Calculated properties

Calculations on famatinite (Cu3SbS4) with r2SCAN+rVV10 yield a heat of formation of -0.31 eV per atom. In the lab, it shows a formation enthalpy of -200 kJ/mol (298 K, EMF).
Calculations on LuAu3 (Pmmn, #59) with r2SCAN yield a heat of formation of -0.74 eV per atom.
Calculations on ZrSb (P63/mmc) with r2SCAN+rVV10 yield a heat of formation of -0.80 eV per atom.
With r2SCAN, we obtain for BiNbO4 (C2, #5) a heat of formation of -2.21 eV per atom.
With r2SCAN, we obtain for NbOCl3 (Pna21) a heat of formation of -1.89 eV per atom. Experiment gives NbOCl3 (P42/mnm) a formation enthalpy of -887 kJ/mol (298 K).
With r2SCAN, we obtain for ordered LiMg0.5Zn0.5Pt2 (P4/mmm, #123) a heat of formation of -0.66 eV per atom.
With LDA, we obtain for AcTe2 (P4/nmm, #129) a heat of formation of -1.44 eV per atom.
With r2SCAN+rVV10, we obtain for LiGeSbTe3 (R3m, #160) a heat of formation of -0.31 eV per atom.
With r2SCAN, we obtain for Li2Sr5O5 (R3m, #160) a heat of formation of -2.38 eV per atom.
Calculations on Zr6RhBi2 (P-62m) with r2SCAN yield a heat of formation of -0.52 eV per atom.
Calculations on CaTl2Pb (P4/mmm, #123) with r2SCAN yield a heat of formation of -0.32 eV per atom.
Calculations on BaSrSnSeS3 (Ama2) with r2SCAN+rVV10 yield a heat of formation of -1.64 eV per atom.
Calculations on CH3NH3SnBr3 (Pm, #6) with r2SCAN+rVV10 yield a heat of formation of -0.52 eV per atom.
With r2SCAN, we obtain for NaRuO2 (C2/m) a heat of formation of -1.31 eV per atom.
With r2SCAN+rVV10, we obtain for KZnSn (P63/mmc, #194) a heat of formation of -0.11 eV per atom.
With HSE06, we obtain for BiB2O4F (P32, #145) a heat of formation of -2.27 eV per atom.
Calculations on Na2NiP (P63/mmc) with r2SCAN yield a heat of formation of -0.34 eV per atom.
With HSE06+D3, we obtain for La2Bi3Te3I9 (P31m, #157) a heat of formation of -0.96 eV per atom.
Calculations on TiGe2TeF6 (Amm2, #38) (no spin) with r2SCAN+D4 yield a heat of formation of -2.40 eV per atom.
With r2SCAN+rVV10, we obtain for YTeCl (Pmmn, #59) a heat of formation of -2.09 eV per atom.
Calculations on Cs2Hf(BO3)2 (R-3m, #166) with r2SCAN+rVV10 yield a heat of formation of -2.86 eV per atom.
With optB86b-vdW, we obtain for LuOCl (P4/nmm) a heat of formation of -3.21 eV per atom. Experimentally, LuOCl (R-3m) has a formation enthalpy of -981 kJ/mol (powder, 298 K, oxide melt drop solution calorimetry).
Calculations on Li2SrSnS4 (I-42m, #121) with r2SCAN yield a heat of formation of -1.43 eV per atom.
With r2SCAN+rVV10, we obtain for AgZnGaTe3 (C2221, #20) a heat of formation of -0.37 eV per atom.
Calculations on HgBe2S3 (Cmc21, #36) with HSE06 yield a heat of formation of -0.84 eV per atom.
With r2SCAN, we obtain for NaThTeF3 (P3m1, #156) a heat of formation of -3.23 eV per atom.
With r2SCAN, we obtain for Ta6NbSb (Pm-3) a heat of formation of -0.09 eV per atom.
Calculations on Ba2CdTeO6 (Fm-3m, #225) with r2SCAN yield a heat of formation of -2.17 eV per atom.
Calculations on Rh4Sn7 (I4mm, #107) with r2SCAN yield a heat of formation of -0.31 eV per atom.
With r2SCAN, we obtain for MgMnSeS (P4/nmm, #129) a heat of formation of -1.27 eV per atom.
With r2SCAN, we obtain for Re2Al (I4/mmm, #139) a heat of formation of -0.31 eV per atom.
With r2SCAN, we obtain for Sr3Al4Ge4 (Immm, #71) a heat of formation of -0.41 eV per atom.